Formula & Symmetry & Functional & Result & lab value \\
\hline
indium hafnium fluoride (InHfF$_{7}$) & Cmcm & r2SCAN meta-GGA & crystallographic density D$_{x}$ 4.89 g/cm³; energy above the convex hull of competing phases 39 meV/atom; atomization energy per atom 5.13 eV/atom & - \\
potassium tellurite (K$_{2}$TeO$_{3}$) & P$\bar{3}$ & r²SCAN+rVV10, without spin-orbit coupling, averaged at 300 K & ⟨m$_{h}$*⟩ 2.87 m0 & - \\
Sc$_{2}$SeSI$_{2}$ & Pmm2 & vdW-DF-cx & net spin moment 0.00 μ_B/atom & - \\
magnesium copper germanide (MgCuGe) & P4/nmm & DFT (PBEsol) & crystallographic density D$_{x}$ 5.49 g/cm³; electronic DOS g(E$_{F}$) 0.29 per eV per atom & - \\
Ga$_{2}$GeTe & P$\bar{4}$m2 & r2SCAN meta-GGA & effective mass of electrons 0.25 m0 & - \\
Li4S & I41/amd & r²SCAN+rVV10 & net spin moment 0.00 μ_B/atom & - \\
potassium iodate (KIO$_{3}$) & R3 & r2SCAN meta-GGA & ε$_{∞}$ 3.27; lowest zone-center optical phonon frequency -15 cm-1; maximum zone-center phonon frequency with LO-TO splitting 814 cm-1 & - \\
Li$_{3}$B$_{5}$O$_{9}$ & P2$_{1}$ & r2SCAN meta-GGA & formation energy from the elements -2.53 eV/atom & - \\
hexagonal BaBr2 & P-62m & r²SCAN+rVV10 & static relative permittivity 10.2 & - \\
MoTeSe & P$\bar{3}$m1 & HSE06 hybrid DFT & theoretical energy gap 0.96 eV & - \\
La$_{2}$GeI$_{2}$ & R$\bar{3}$m & HSE06+D3 & cell volume per atom 35.5 Å^3/atom & volume 37.51 Å³/atom (diffraction) \\
Mg3Ni2AuH3 & Pmmm & r²SCAN, fully quasi-harmonic & r2SCAN full-QHA average linear CTE at 300 K 22.3 ×10⁻⁶ K⁻¹ & - \\